First-principles data

crystal & symmetry & experimental value & theory & remark & result \\
\hline
CdCl2-type cobalt(II) chloride & - & - & HSEsol & - & high-frequency relative permittivity 3.26 \\
AlTi₄N₃ & P6₃/mmc & - & r2SCAN meta-GGA & - & cohesive energy E_coh 6.23 eV per atom \\
KY(TeO₃)₂ & Pnma & - & LAK & - & calculated electronic band gap 3.59 eV \\
Mg₂Si (magnesium silicide) & Fm3̄m & highest zone-centre phonon 266.9 cm⁻¹ (300 K, infrared-active TO mode) & PBE+D3 & without LO-TO splitting & highest-frequency Γ mode without LO–TO splitting 294 cm-1 \\